Q: What does PBE give for MgSe (P63mc)?
A: The crystal density is 3.187 g/cm^3, the mean nearest-neighbor separation is 2.594 angstrom, the lattice parameter a is 4.246 angstrom, the unit-cell edge length c is 13.79 angstrom and the mean Se-site bond distance (CN = 4) is 2.595 angstrom.
Experimentally, MgSe (rock salt, Fm-3m) has a density of 4.2 g/cm³.

Task: estimate the rVV10 result for ordered HfS1.5Te0.5 (P3m1).
Answer: crystal density 6.574 g/cm^3, mean nearest-neighbor separation 2.644 angstrom, lattice parameter a 3.631 angstrom, unit-cell edge length c 12.85 angstrom and mean Hf-site bond distance (CN = 6) 2.679 angstrom

Q: What does PBEsol give for HfCSe4 (C2/m)?
A: The crystal density is 5.818 g/cm^3, the mean nearest-neighbor separation is 2.077 angstrom, the lattice parameter a is 11.79 angstrom, the lattice constant b is 6.142 angstrom, the unit-cell edge length c is 8.324 angstrom and the conventional unit cell angle β is 106.4 °.

Task: estimate the PBEsol result for Co2Pt2GaGe (P-6m2).
Answer: crystal density 13.40 g/cm^3, mean nearest-neighbor separation 2.490 angstrom, lattice parameter a 4.217 angstrom, unit-cell edge length c 5.231 angstrom and mean Ga-site bond distance (CN = 11) 2.645 angstrom

Task: estimate the PBEsol result for PtCoNi2B2 (Fmm2).
Answer: crystal density 11.58 g/cm^3, mean nearest-neighbor separation 2.146 angstrom, lattice parameter a 4.357 angstrom, lattice constant b 7.155 angstrom, unit-cell edge length c 7.233 angstrom and mean Pt-site bond distance (CN = 15) 2.533 angstrom

Q: What does PBEsol give for MnCo2NiAl4 (Cmmm) (Cmmm atomic arrangement with 71% mixed pairs)?
A: The crystal density is 6.082 g/cm^3, the mean nearest-neighbor separation is 2.458 angstrom, the lattice parameter a is 5.633 angstrom, the lattice constant b is 11.41 angstrom and the unit-cell edge length c is 5.766 angstrom.

Task: estimate the PBEsol result for LaLuO3 (P3m1).
Answer: crystal density 8.412 g/cm^3, mean nearest-neighbor separation 2.270 angstrom, lattice parameter a 3.748 angstrom, unit-cell edge length c 5.873 angstrom and mean Lu-site bond distance (CN = 4) 2.183 angstrom

Q: What does PBE give for PbHg6S7 (R3m)?
A: The crystal density is 6.877 g/cm^3, the mean nearest-neighbor separation is 2.611 angstrom, the lattice parameter a is 4.265 angstrom, the unit-cell edge length c is 75.18 angstrom and the mean Hg-site bond distance (CN = 4) is 2.604 angstrom.

Task: estimate the PBE result for MnCrO2 (I41/amd).
Answer: crystal density 4.845 g/cm^3, mean nearest-neighbor separation 2.068 angstrom, lattice parameter a 4.126 angstrom, unit-cell edge length c 11.19 angstrom and mean Cr-site bond distance (CN = 6) 2.351 angstrom

Task: estimate the PBEsol result for Al3PAs2 (P3m1).
Answer: crystal density 3.290 g/cm^3, mean nearest-neighbor separation 2.411 angstrom, lattice parameter a 3.964 angstrom, unit-cell edge length c 9.708 angstrom and mean Al-site bond distance (CN = 4) 2.428 angstrom

Task: estimate the r2SCAN+rVV10 result for TiMo3Se8 (Imm2).
Answer: crystal density 6.374 g/cm^3, mean nearest-neighbor separation 2.532 angstrom, lattice parameter a 3.341 angstrom, lattice constant b 25.91 angstrom, unit-cell edge length c 5.823 angstrom and mean Ti-site bond distance (CN = 6) 2.551 angstrom

Q: What does PBEsol give for AgYS2 (R-3m)?
A: The crystal density is 5.330 g/cm^3, the mean nearest-neighbor separation is 2.729 angstrom, the lattice parameter a is 3.977 angstrom, the unit-cell edge length c is 17.80 angstrom and the mean Ag-site bond distance (CN = 6) is 2.743 angstrom.

Q: What does PBE+D3(BJ) give for AgGaSSe (P-6m2)?
A: The crystal density is 5.127 g/cm^3, the mean nearest-neighbor separation is 2.438 angstrom, the lattice parameter a is 3.683 angstrom, the unit-cell edge length c is 15.92 angstrom and the mean Ag-site bond distance (CN = 4) is 2.576 angstrom.

Task: estimate the PBEsol result for NaLaTa2O7 (P4/mmm).
Answer: crystal density 6.468 g/cm^3, mean nearest-neighbor separation 2.101 angstrom, lattice parameter a 3.849 angstrom, unit-cell edge length c 11.02 angstrom and mean Na-site bond distance (CN = 8) 3.073 angstrom

Task: estimate the PBE result for LiIr6P4 (P-6m2).
Answer: crystal density 13.63 g/cm^3, mean nearest-neighbor separation 2.401 angstrom, lattice parameter a 7.017 angstrom, unit-cell edge length c 3.667 angstrom and average distance from the Ir site to its first coordination shell 2.602 angstrom

Task: estimate the r2SCAN+D3(BJ) result for pyrite-type RuS2 (Pa-3) (starting from the P1 structure).
Answer: crystal density 6.222 g/cm^3, mean nearest-neighbor separation 2.235 angstrom, lattice parameter a 5.608 angstrom and minimum Ru–neighbor distance d_min 2.350 angstrom
In the lab, it shows a density of 6.14 g/cm³ (C2 type) and a = 5.59 Å (laurite, natural crystal, X-ray diffraction).

Task: estimate the PBE result for Ba2SbNbO6 (Amm2).
Answer: crystal density 5.756 g/cm^3, mean nearest-neighbor separation 2.094 angstrom, lattice parameter a 8.280 angstrom, lattice constant b 6.375 angstrom, unit-cell edge length c 6.398 angstrom and mean Sb-site bond distance (CN = 6) 2.288 angstrom

Q: What does LDA give for InScO3 (P63/mmc)?
A: The crystal density is 5.547 g/cm^3, the mean nearest-neighbor separation is 2.064 angstrom, the lattice parameter a is 3.404 angstrom, the unit-cell edge length c is 12.40 angstrom and the mean Sc-site bond distance (CN = 5) is 2.015 angstrom.

Q: What does PBEsol give for BaLiTeF (P4/nmm)?
A: The crystal density is 5.072 g/cm^3, the mean nearest-neighbor separation is 2.705 angstrom, the lattice parameter a is 4.458 angstrom, the unit-cell edge length c is 9.582 angstrom and the mean Li-site bond distance (CN = 4) is 2.772 angstrom.

Q: What does r2SCAN give for 21R-SiC (R3m)?
A: The crystal density is 3.224 g/cm^3, the mean nearest-neighbor separation is 1.885 angstrom, the lattice parameter a is 3.078 angstrom, the unit-cell edge length c is 52.85 angstrom and the minimum Si–neighbor distance d_min is 1.884 angstrom.
Measurements on it find a = 3.073, c = 52.78 Å (21R, 300 K). Measurements on SiC (4H, P63mc) find a density of 3.16 g/cm³.

Task: estimate the PBE result for Y3Sc4AlN8 (Pm).
Answer: crystal density 4.862 g/cm^3, mean nearest-neighbor separation 2.222 angstrom, lattice parameter a 5.759 angstrom, lattice constant b 3.256 angstrom, unit-cell edge length c 10.80 angstrom and conventional unit cell angle β 99.17 °

Q: What does PBEsol give for In3Ga2AlAs6 (P3m1)?
A: The crystal density is 5.217 g/cm^3, the mean nearest-neighbor separation is 2.514 angstrom, the lattice parameter a is 4.143 angstrom, the unit-cell edge length c is 20.56 angstrom and the mean As-site bond distance (CN = 4) is 2.550 angstrom.

Task: estimate the PBE result for NaCaAsO4 (Pnma).
Answer: crystal density 3.241 g/cm^3, mean nearest-neighbor separation 1.901 angstrom, lattice parameter a 11.61 angstrom, lattice constant b 6.727 angstrom, unit-cell edge length c 5.301 angstrom and mean Ca-site bond distance (CN = 6) 2.393 angstrom
Experimentally, NaCaAsO4 (Pnma) has a = 11.486, b = 6.662, c = 5.241 Å (173 K, diffraction, on the paper's own axes).

Q: What does PBEsol give for MgHfO3 (R32)?
A: The crystal density is 7.339 g/cm^3, the mean nearest-neighbor separation is 2.044 angstrom, the lattice parameter a is 5.257 angstrom, the unit-cell edge length c is 14.22 angstrom and the mean Hf-site bond distance (CN = 6) is 2.083 angstrom.